When Sc_Cu^0 in trigonal InCu2ScO4 (P-3m1) (under -1% of biaxial strain in the (0001) plane, 32-atom cell) is calculated with GGA-PBE, the average nearest-neighbor outward relaxation at the defect site is 0.104 Å and the max. displacement of host atoms is 0.123 Å.
We ran r²SCAN on a (001) slab of rutile-type CrO2 (5.8 Å film) (remark: doubtful: it includes the strain energy of another functional's geometry) and found that its surface formation energy is 1.44 J/m2.
We ran GGA-PBEsol on monoclinic InNa5Se4 (P2_1/m) and found that its average distance from Se to its 6 nearest neighbors is 2.895 Å.
We ran GGA-PBEsol on a neutral As vacancy (site 2 of 3) in In5PAs3Sb (Cm) (30-atom cell, from the pure elements) (remark: doubtful) and found that its ΔEf is 2.24 eV.
We ran GGA-PBEsol on monoclinic Cd2MgO3 (Cm) and found that its D_calc is 5.599 g/cm3, its nearest-neighbor distance averaged over all atoms is 2.065 Å, its a-axis lattice constant is 12.73 Å, its unit-cell parameter b is 3.469 Å, its cell length c is 8.219 Å and its β (conventional cell) is 103.8 °.
When trigonal Ga3PAs2 (P3m1) (under +0.5% of biaxial strain in the (0001) plane ({111} on the underlying cubic axes)) is calculated with r²SCAN, the calculated largest gap near EF is 1.027 eV and the calculated energy gap between occupied and unoccupied states is 1.027 eV.
When trigonal SnSi5C6 (P31m) is calculated with GLLB-SC, the hole conductivity effective mass (directional harmonic mean) is 0.639 m_e.
We ran r²SCAN on Co_Mn in AlMn2B2 MAB phase (1 in 10) (remark: doubtful) and found that its density of states within about 0.4 eV of the Fermi energy is 0.366 states/eV per atom, its spin polarization ratio near the Fermi energy is 24.21 %, its net spin magnetic moment per cell is 4.596 μ_B and its largest single-site spin moment (m_max) is 1.355 μ_B.
We ran PBE+D3(BJ) on a free-standing 2D crystal of trigonal GeSe2 (P-3m1) (1 layer) and found that its nearest-neighbor distance averaged over all atoms is 2.571 Å, its thickness excluding van der Waals radii is 3.047 Å and its a-axis lattice constant is 3.586 Å.
When a (100) slab of monoclinic Zn5S3Se2 (C2) (17.3 Å film) is calculated with r²SCAN+D3(BJ), the ionization potential (IP) is 5.95 eV.
We ran LDA on a neutral P vacancy in FePI (Pmn21) (24-atom cell, from the pure elements) (remark: doubtful: it includes the strain energy of another functional's geometry) and found that its ΔEf is 3.13 eV.
When tetragonal AlLiSi (P4/nmm) is calculated with rev-vdW-DF2, the density of states within about 0.2 eV of the Fermi energy is 0.147 states/eV per atom.
When a (101) slab of tetragonal TlSe (I4/mcm) (10.3 Å film) is calculated with LDA, the electron affinity χ is 4.66 eV.
When Co6Pd (C2/m) is calculated with MACE-MPA-0 (machine-learned potential), the shear modulus (VRH average) is 97.86 GPa, the aggregate Young's modulus Y (VRH) is 250.5 GPa, the ν_VRH is 0.280, the longitudinal sound velocity vl (polycrystalline) is 5.852 km s⁻¹, the polycrystalline transverse sound velocity is 3.235 km s⁻¹ and the elastic-constant Debye temperature TD is 473.1 K.
When tetragonal B2SbAs (P-4m2) is calculated with AM05, the shear modulus (VRH average) is 102.5 GPa, the aggregate Young's modulus Y (VRH) is 238.9 GPa, the mixing enthalpy with respect to F-43m BSb and F-43m BAs is 61.71 meV/atom, the ν_VRH is 0.166, the longitudinal sound velocity vl (polycrystalline) is 6.657 km s⁻¹ and the polycrystalline transverse sound velocity is 4.214 km s⁻¹.
When MgHgTe2 (R3m) is calculated with HSE06@PBE, the calculated largest gap near EF is 1.052 eV and the calculated energy gap between occupied and unoccupied states is 1.052 eV.
We ran HSE06@PBE on the (100) surface of Li2Sr2CTe (Pmn21) (8.2 Å film) and found that its ionization potential (IP) is 2.78 eV.
We ran PBE0@PBE on monoclinic SnGeSSe (P2_1/m) and found that its calculated band gap is 1.60 eV.
We ran r²SCAN+rVV10 on trigonal Pt2SSe3 (P3m1) and found that its calculated band gap is 0.00 eV.
We ran SevenNet-l3i5+D3(BJ) (machine-learned potential) on monoclinic Mo2S3Se (Pm) and found that its volume is 18.0 A^3/atom.
We ran HSE06 on monoclinic Ti3SrBa2O9 (Pm) and found that its calculated largest gap near EF is 3.672 eV and its calculated energy gap between occupied and unoccupied states is 3.672 eV.
We ran GGA-PBEsol on Te_Ge^0 in a sheet of GeSb2Te4 (28-atom cell) (remark: doubtful) and found that its ionization potential (IP) is 4.46 eV.
When a free-standing 2D crystal of 3R-MoS2 (R3m) (1 layer) is calculated with GGA-PBEsol, the ionization potential (IP) is 5.97 eV. Experiment gives MoS2 (2H monolayer, P63/mmc) an ionisation energy of 6.02 eV (monolayer, UPS).
We ran GGA-PBEsol on rhombohedral Cd2AsCl (R3m) (remark: doubtful) and found that its shear modulus (VRH average) is 9.99 GPa, its aggregate Young's modulus Y (VRH) is 27.25 GPa, its elastic tensor component C11 is 71.55 GPa, its elastic tensor component C12 is 43.02 GPa, its elastic tensor component C13 is 16.95 GPa and its elastic tensor component C33 is 35.53 GPa.
We ran GGA-PBE on a (0001) slab of hexagonal diamond Si (P6_3/mmc) (6.4 Å film, hydrogen-capped) and found that its nucleus-to-nucleus film thickness excluding hydrogen atoms is 3.918 Å and its minimum interatomic distance excluding H atoms is 2.353 Å.
We ran LDA on the (11-20) surface of Ge4Si3C (P3m1) (3.7 Å film) (remark: doubtful: it includes the strain energy of another functional's geometry) and found that its surface formation energy is 0.68 J/m2.
We ran MS2 on hexagonal V2Ti3Si3 (P6_3/mcm) and found that its density of states within about 0.4 eV of the Fermi energy is 0.627 states/eV per atom.
When Si_Al (site 2 of 3) in monoclinic Al3Ga4As7 (Cm) (1 in 6) is calculated with GGA-PBE, the calculated largest gap near EF is 0.562 eV and the calculated energy gap between occupied and unoccupied states is 0.000 eV.
When a (110) slab of Heusler MnCo2Si (5.9 Å film) is calculated with LDA, the density of states within about 0.2 eV of the Fermi energy is 0.856 states/eV per atom, the spin polarization ratio near the Fermi energy is 9.45 % and the largest single-site spin moment (m_max) is 3.671 μ_B.
We ran GGA-PBE on Cd_Mg (site 2 of 3) in orthorhombic Zn5Mg3O8 (Imm2) (1 in 6) and found that its a-axis lattice constant is 6.635 Å, its unit-cell parameter b is 7.927 Å, its cell length c is 8.002 Å, its ⟨d⟩ from the doped site to its 4 NNs is 2.196 Å and its relative variation of the volume per atom is 2.233 %.
When rhombohedral Ga2In3AsSb4 (R3m) is calculated with LDA, the density of states within about 0.4 eV of the Fermi energy is 0.086 states/eV per atom.
When a free-standing 2D crystal of rhombohedral SnCdS2 (R3m) (1 layer) is calculated with PBE0@PBE (remark: doubtful), the ionization potential (IP) is 7.25 eV.